{"compound": "carbon dioxide (CO2)", "space_group": "P3_221", "method": "HSE03", "calculated band gap [eV]": 8.12}
{"compound": "Fe2PtNi", "space_group": "Pmm2", "system": "-1.5% biaxial strain in the (010) plane, other dimensions held", "method": "PBEsol", "net magnetic moment [μB per atom]": 1.52}
{"compound": "PtCrO2", "space_group": "R-3m", "system": "on the lattice of PtCoO2", "method": "PBEsol", "spin polarisation near the Fermi level [%]": 15.92, "largest spin moment on one atom [μB]": 2.708}
{"compound": "HfSSe", "space_group": "P3m1", "system": "-3.6% biaxial strain in the (0001) plane, other dimensions held", "method": "MACE-MPA-0+D3(BJ) (machine-learned potential)", "lowest optical phonon at the zone centre (negative if imaginary) [cm⁻¹]": 137.9}
{"compound": "WSeTe", "space_group": "P63mc", "system": "+2% uniaxial strain along [11-20]", "method": "LDA", "calculated smallest direct gap [eV]": 1.266}
{"compound": "MgHg2ZnS4", "space_group": "P3m1", "method": "PBEsol", "formation energy [eV per atom]": -0.62}
{"compound": "SnSiGe", "space_group": "Cm", "system": "+1.6% biaxial strain in the (100) plane", "method": "GFN1-xTB (tight binding)", "lowest optical phonon at the zone centre (negative if imaginary) [cm⁻¹]": 47.77}
{"compound": "HfSn3Se8", "space_group": "P-4m2", "system": "at 8 GPa", "method": "r2SCAN+rVV10", "remark": "doubtful: the average over energy may be far from the value at the Fermi level itself, and can even change the other way", "density of states within about 0.4 eV of the Fermi level [states/eV per atom]": 0.172}
{"compound": "Bi4AsO4I", "space_group": "C2/m", "method": "SevenNet-l3i5 (machine-learned potential)", "volume [Å³ per atom]": 21.0}
{"compound": "indium monoselenide (InSe)", "system": "freestanding sheet", "method": "PBE0@PBE", "calculated band gap [eV]": 3.12}
{"compound": "Cr2AlTaSe6", "space_group": "R3", "method": "HSEsol", "net magnetic moment [μB per atom]": 0.40}
{"compound": "zinc-blende cupric oxide", "method": "PBE", "density of states within about 0.2 eV of the Fermi level [states/eV per atom]": 1.206, "mean Fermi velocity [10⁵ m/s]": 2.730}
{"compound": "Ta4C3N", "space_group": "Pm-3m", "method": "PBE", "bulk modulus [GPa]": 328}
{"compound": "Sb4Ga3BN8", "space_group": "Pm", "method": "PBE", "mean distance from the Sb site to its 4 nearest neighbours [Å]": 2.279}
{"compound": "C14 Laves phase TiFe2", "experimental value": "volume = 13.00 Å³/atom (diffraction)", "method": "SevenNet-l3i5 (machine-learned potential)", "volume [Å³ per atom]": 12.5}
{"compound": "GaAl3N4", "space_group": "Pm", "system": "Pm order with 42% unlike pairs", "method": "PBE", "energy relative to the Pmc21 order with 42% unlike pairs [meV/atom]": 0.891}
{"compound": "NaCuO", "space_group": "I4/mmm", "method": "HSE06+D3(BJ)", "calculated smallest direct gap [eV]": 2.767}
{"compound": "CdCuO2", "space_group": "P3m1", "method": "PBE", "volume [Å³ per atom]": 14.4}
{"compound": "AlBN2", "space_group": "P-4m2", "system": "+2% biaxial strain in the (100) plane, other dimensions held", "method": "GW (G₀W₀@PBE)", "calculated band gap [eV]": 4.34}
{"compound": "BaZrTe3", "space_group": "P63/mmc", "method": "LAK", "density of states within about 0.2 eV of the Fermi level [states/eV per atom]": 0.352}
{"compound": "TaNbAl6", "space_group": "C2/m", "system": "at 4 GPa", "method": "LDA", "density of states within about 0.2 eV of the Fermi level [states/eV per atom]": 0.130}
{"compound": "Ba2NdIn", "space_group": "Fm-3m", "method": "PBE", "density [g/cm³]": 5.351, "mean distance to the nearest neighbour [Å]": 3.775, "lattice constant a [Å]": 8.718, "mean distance from the Ba site to its 8 nearest neighbours [Å]": 3.775}
{"compound": "MgHgZnTe3", "space_group": "Imm2", "system": "+2% uniaxial strain along [010], other dimensions held", "method": "PBEsol+U", "mean electron effective mass [electron masses]": 0.07}
{"compound": "PbZnSSe", "space_group": "P3m1", "method": "PBE+D3(BJ)", "formation energy [eV per atom]": -0.48}